| Crystal | Symmetry | System | Functional | Remark | Result | measured |
|---|---|---|---|---|---|---|
| tetragonal MoHfN | P4/nmm | - | DFT-r2SCAN | - | plasma frequency anisotropy ωp,mid/ωp,max along the principal axes 1; solar absorptivity of a planar surface 50 %; visible light transmission (VLT) at 200 nm film thickness 0.00 %; plasmonic quality factor −ε1/ε2 at 555 nm 0.00; reflectivity at 555 nm 38 %; absolute reflectance anisotropy between polarizations at 555 nm 3 points | - |
| tetragonal ordered AgGa0.5Al0.5Te2 | I-4 | (1 1 0) slab | DFT-r2SCAN | perhaps lowered by a distortion | specific surface energy 0.47 J/m² | - |
| orthorhombic Cr5Mo | Cmmm | - | DFT-r2SCAN | - | mass density 7.38 g/cc; energy relative to the most stable decomposition products 80 meV atom⁻¹; cohesive energy 3.76 eV atom⁻¹; density of states at the Fermi energy 0.19 per eV per atom | - |
| monoclinic GaNa3S3 | P21/c | - | DFT-HSE06 | - | calculated VBM–CBM gap 4.00 eV | - |
| half-Heusler BiPdGd | - | - | DFT-r2SCAN | - | maximum atomic magnetic moment μ_max 7.07 Bohr magnetons; Js 0.00 T; energetic preference for ferromagnetism over the lowest-lying alternative ordering -9 meV per magnetic atom | - |
| Ni2Si | Pnma | - | anisotropic Eliashberg theory in r2SCAN | - | anisotropic Eliashberg Tc (r2SCAN, with any spin-orbit correction) 0.0 K | - |
| monoclinic Sn3Al2La2 | C2/m | - | DFT-r2SCAN | - | r²SCAN fraction of the positive part of CTE(300 K) compensated by modes with γi < 0 1 %; r2SCAN full-QHA average linear CTE at room temperature 13.4 10⁻⁶/K | - |
| tetragonal In2Pd2Rh4C | P4/mmm | - | linear response in r2SCAN | - | total EPC strength 0.41 | - |
| tetragonal Fe5Ge2B | I4/mcm | (4 1 1) slab | DFT-r2SCAN | - | specific surface energy 1.43 J/m² | - |
| mullite-type Al4Bi2O9 | - | - | r2SCAN+rVV10 | - | mean atomic volume 11.8 Å³/atom | volume = 11.87 Å³/atom (diffraction) |
| orthorhombic Tm2CaO4 | Pnma | - | HSE06, of the electrons alone, at long wavelengths | - | RI 1.917; birefringence 0.049 | - |
| orthorhombic ordered Mg0.4Cd0.2Zn0.4Se | Imm2 | temperature: 300, mass of: Cd, mass: 65.4 | Boltzmann equation in r2SCAN+rVV10, with Cd's mass set to 65.4 | - | share of κ_lat due to interband phonon tunnelling at room temperature (r2SCAN, Boltzmann equation, mass substitution on one element) 1.91 %; relative weight of four-phonon processes in the scattering of heat-conducting phonons at room temperature after changing the mass of one atomic species (r2SCAN Boltzmann transport) 15.9 %; mean free path above which phonons carry half of the heat at room temperature (Boltzmann transport equation, r²SCAN, altered mass for one element) 114.6 nm; r2SCAN phonon thermal conductivity in the a direction at room temperature from Boltzmann transport theory with one element's mass artificially altered 9.83 W/(m K); r2SCAN lattice thermal conductivity κ_lat in the b direction at room temperature from the Boltzmann transport equation with one element's mass altered 6.66 W/(m K); phonon thermal conductivity in the c direction at room temperature from the BTE with r2SCAN force constants and one element assigned a different mass 8.32 W/(m K) | - |
| CoPd2 | Immm | - | DFT-r2SCAN | - | mass density 10.83 g/cc; energy relative to the most stable decomposition products 31 meV atom⁻¹; cohesive energy 4.29 eV atom⁻¹; density of states at the Fermi energy 0.60 per eV per atom | - |
| rhombohedral GdLaO2 | R-3m | temperature: 300, grain: 50, mass of: O, mass: 40.0 | Boltzmann equation in r2SCAN, with O's mass set to 40 | without scattering by electrons or spins; metallic, and in good metals electrons carry most of the heat; the lattice part leaves out scattering by electrons, so may be too high | r2SCAN lattice thermal conductivity κ_lat in the b direction at room temperature from the Boltzmann transport equation with one element's mass altered 13.55 W/(m K); phonon thermal conductivity in the c direction at room temperature from the BTE with r2SCAN force constants and one element assigned a different mass 9.50 W/(m K); κl,avg (T = 300 K, grain size 50 nm, BTE/r2SCAN, mass of one species altered) 6.41 W/(m K) | - |
| rhombohedral Ga4HgAs4Se | R3m | - | DFT-r2SCAN | - | E_f -0.41 eV atom⁻¹ | - |
| Cl | Cmce | - | DFT-HSE06 | - | calculated minimum vertical gap between the valence and conduction bands 4.31 eV; mass density 1.61 g/cc; energy relative to the most stable decomposition products -34 meV atom⁻¹ | Cl (solid, Cmce): density = 2.09 g/cm³ (solidified gas) |
| Sc8C2N3 | C2/m | - | DFT-r2SCAN | - | λ⟨ω²⟩ (r2SCAN, with any SOC correction) 315 meV²; logarithmic average phonon frequency ω_log in r2SCAN, including any spin-orbit correction 38.0 meV | - |
| rhombohedral Ga7Te10 | R32 | - | DFT-r2SCAN | - | E_f -0.41 eV atom⁻¹ | formation enthalpy = -958 kJ/mol (relying on a tabulated enthalpy of Ga₂Te₃, at 298 K, by the electromotive force method) |
| antiperovskite SnCa3O | - | (1 1 0) slab | DFT-r2SCAN | - | ionization potential (IP) 1.87 eV | - |
| tetragonal Ni4ScP3 | P4/mmm | - | DFT-r2SCAN | - | mean atomic volume 12.4 Å³/atom | - |
| ScSbTe | Pnma | - | DFT-HSE06 | - | calculated minimum vertical gap between the valence and conduction bands 0.77 eV | - |
| La2CoGaO6 | R-3 | - | DFT-r2SCAN | - | optical dielectric constant 5.78; lowest zone-center optical phonon frequency 69 cm-1; highest zone-centre phonon wavenumber with the longitudinal-optical (LO) correction 720 cm-1; average frequency of the IR-active modes 185 cm-1 | - |
| Sc4ZrN4 | I4/m | - | linear response in PBEsol | - | total EPC strength 0.25 | - |
| InGeTe3 | R-3 | temperature: 300 | r2SCAN+rVV10 | - | largest eigenvalue of κ_lat (r2SCAN, phonon BTE, T = 300 K) 2.28 W/(m K); Γ_4ph/Γ_total of heat-carrying phonons at room temperature (r2SCAN, BTE) 6.3 %; MFP below which phonons contribute 50% of κ_lat at room temperature (r²SCAN, BTE) 36.5 nm; lattice thermal conductivity along the a axis at room temperature from the Boltzmann transport equation with r2SCAN 2.28 W/(m K); phonon thermal conductivity along b at room temperature from r²SCAN Boltzmann transport calculations 2.28 W/(m K); lattice thermal conductivity along [001] at room temperature obtained by solving the BTE with r2SCAN force constants 0.71 W/(m K) | thermal conductivity = 1.083 W/(m K) (polycrystal, 300 K, less the electrons' part, total conductivity less the Wiedemann-Franz electronic part), thermal conductivity = 0.78 W/(m K) (polycrystal, 295 K, laser flash with Dulong-Petit heat capacity) |